Calculated properties

With DFT-r2SCAN, we obtain for Sc₃Si₂N₃O₄ (I-4m2) (under an applied pressure of 7.5 GPa) a volume of 9.2 Å³ per atom.
With DFT-PBE, we obtain for HfGeSi2O8 (I-4m2) (+0.8% biaxial strain in the (001) plane) a volume of 10.5 Å³ per atom.
Calculations on Pd₃Ni₃Mn₂N₂ (P4mm) (ε_[001] = -1.6%, uniaxial) with DFT-PBE yield a volume of 12.6 Å³ per atom.
With DFT-PBEsol, we obtain for Ge₃Si₃N₈ (R3) (ε_[0001] = -1.2%, uniaxial) a volume of 10.4 Å³ per atom.
With MACE-MPA-0 (machine-learned potential), we obtain for ScBiMn₂O₆ (R3) (ε_[0001] = +3.6%, uniaxial) a volume of 12.5 Å³ per atom.
Experimentally, unstrained CuTlSe2 (I-42d) has a volume of 24.81 Å³/atom (diffraction). With DFT-PBEsol, we obtain for chalcopyrite CuTlSe₂ ((110) biaxial strain, ε = -1.5%) a volume of 24.8 Å³ per atom.
Calculations on ScInGa₂Se₆ (P-3m1) with DFT-PBEsol yield a volume of 24.6 Å³ per atom.
Calculations on TaWMo₆ (Pm) ((001) biaxial strain, ε = +1%) with PET-OMAD-S (machine-learned potential) yield a volume of 15.8 Å³ per atom.
In experiments on Ru7B3 (P63mc), the volume is 11.37 Å³/atom (diffraction). Calculations on Ru7B3 (P63mc) with PET-MAD-S 1.6 (machine-learned potential) yield a volume of 11.3 Å³ per atom.
With Stillinger-Weber (force field), we obtain for CdHgTe₂ (P3m1) ((0001) biaxial strain, ε = +0.5%) a volume of 34.0 Å³ per atom.
With PET-OMat-S (machine-learned potential), we obtain for GaAl₂ (I4/mmm) (ε_[100] = -0.8%, uniaxial) a volume of 17.0 Å³ per atom.
Calculations on HgZnGaSb₂ (P2/m) with PET-OMat-S (machine-learned potential) yield a volume of 27.3 Å³ per atom.
With PET-OMat-S (machine-learned potential), we obtain for gamma-TiAl (P4/mmm) a volume of 16.2 Å³ per atom.
With DFT-r2SCAN, we obtain for Zr2Ti2NbN5 (C2/m) (-3% biaxial strain in the (001) plane) a volume of 10.4 Å³ per atom.
Calculations on MgZn4O5 (I-4m2) (-1.5% biaxial strain in the (100) plane) with SevenNet-0 (machine-learned potential) yield a volume of 12.2 Å³ per atom.
With DFT (LDA), we obtain for InGaSe₂Te (R3m) (under an applied pressure of 2 GPa) a volume of 23.1 Å³ per atom.
Calculations on Ba₂SnRuO₆ (P4/mmm) with DFT-PBE yield a volume of 13.9 Å³ per atom.
Calculations on Mg₆CdO₇ (R-3m) with MACE-MPA-0 (machine-learned potential) yield a volume of 10.2 Å³ per atom.
With PET-MAD-S 1.6 (machine-learned potential), we obtain for NbTaMo₂Si₄ (Pmmm) a volume of 15.0 Å³ per atom.
As measured, unstrained GaAs (F-43m) has a volume of 22.59 Å³/atom (diffraction). With PET-OMat-S (machine-learned potential), we obtain for zincblende gallium(III) arsenide (F-43m) ((001) biaxial strain, ε = -0.8%) a volume of 23.6 Å³ per atom.
Experimentally, unstrained ScAlO3 (Pnma) has a volume of 9.30 Å³/atom (293 K, diffraction). Calculations on scandium aluminate perovskite (Pnma) ((010) biaxial strain, ε = +1.5%) with DFT-PBEsol yield a volume of 9.4 Å³ per atom.
Calculations on MgAl₂ZrO₆ (R32) with MACE-MPA-0 (machine-learned potential) yield a volume of 9.7 Å³ per atom.
With PET-MAD-S 1.6+D3(BJ) (machine-learned potential), we obtain for W₂Se₃Te (P3m1) (ordered, space group P3m1, 6% unlike pairs) a volume of 21.8 Å³ per atom.
With MACE-MPA-0+D3(BJ) (machine-learned potential), we obtain for ZrSe₂ (zirconium diselenide) (P-3m1) (ε_[1-100] = -1%, uniaxial) a volume of 24.4 Å³ per atom.